{"formula": "AlNi6Mn", "sg": "P4/mmm", "case": "at the lattice parameters of MnNi6In", "experiment": "unstrained Mn0.5Al0.5Ni3 (alloy, Pm-3m): saturation moment per atom 0.465 μB (Spontaneous magnetisation extrapolated to 0 K)", "xc": "GGA-PBEsol", "net spin moment [μB per atom]": 0.66}
{"formula": "Fe2Ir4Pt3", "sg": "C2/m", "xc": "HSE06 hybrid DFT", "remark": "not the ground state", "net spin moment [μB per atom]": 0.98}